PdCu2Al (F-43m) | PET-MAD-S 1.6 (machine-learned potential) (remark: without LO-TO splitting) | top zone-centre optical mode 281 cm^-1
Co2Ni2Si3Ge5 (Cm) | HISS | density of states within about 0.4 eV of the Fermi energy 0.174 states/eV per atom
ordered HgSe0.6Te0.4 (100) surface (Imm2), d_slab = 8.9 Å | PET-OMAD-S+D3(BJ) (machine-learned potential) (remark: doubtful: the cells may differ in a second way, such as a distortion that only some of them made, so their differences needn't come from the stated change) | surface energy 0.4 J m-2
SrSeO4 (P2_1/c) | HSE06 hybrid DFT | volume 15 Å^3/atom; vs measured: volume = 14.52 Å³/atom (diffraction)
NpI3 (0001) surface (P6_3/m), d_slab = 9.1 Å | optPBE-vdW (remark: not the ground state; doubtful: it includes the strain energy of another functional's geometry) | surface energy 0.2 J m-2
SnPS3 (R-3), 2D form, 3-layer | r2SCAN meta-GGA | calculated lowest direct bandgap 1.987 eV
TiV5 (100) surface (Cmmm), d_slab = 10.8 Å | optB88-vdW (remark: doubtful: it includes the strain energy of another functional's geometry) | surface energy 2.5 J m-2
ordered Cs0.4Li0.6I (C2/m) | r2SCAN meta-GGA | calculated largest spacing between adjacent energy levels near the Fermi level 4.567 eV | calculated HOMO-LUMO energy gap ΔEHL 4.567 eV
WPd8 (I4/mmm) | DFT-LDA | density of states within about 0.4 eV of the Fermi energy 0.814 states/eV per atom
KNaGe2As2 (P3m1), (11-20) surface, 7.6 Å film | r2SCAN meta-GGA | electron affinity (EA) 2.6 eV
Sc4Ni4GaSi3 (P2/m) | PET-OMat-S (machine-learned potential) | Voigt–Reuss–Hill shear modulus 74.91 GPa | VRH Young's modulus 186.8 GPa | frequency of the highest optical mode at Γ in the computed cell 399.9 cm^-1 | formation energy referenced to the Imma phases of ScNiGa and ScNiSi 2.601 meV/atom | Poisson's ratio (Hill) 0.246 | longitudinal sound velocity vl (polycrystalline) 6.407 km/s
MgRhPdZn (110) surface (F-43m), d_slab = 4.3 Å | r2SCAN meta-GGA | average nearest-neighbor distance 2.570 angstrom | height difference between the highest and lowest nuclei in the film 2.724 angstrom | closest atom–atom distance 2.526 angstrom
W3Cr2N5 (P-6m2), neutral V_N (next to 6 W), 40-atom supercell, referenced to the pure elements | GGA-PBEsol | formation enthalpy 0.3 eV
WSeTe (C2/m), 2D form, 2-layer | rVV10 | work function 4.7 eV
CaMgAuIn (C2/m) | r2SCAN meta-GGA | formation energy -0.6 eV per atom
LaFeIrSi2 (100) surface (I-4m2), d_slab = 10.2 Å | HSE06 hybrid DFT | calculated band gap 0.0 eV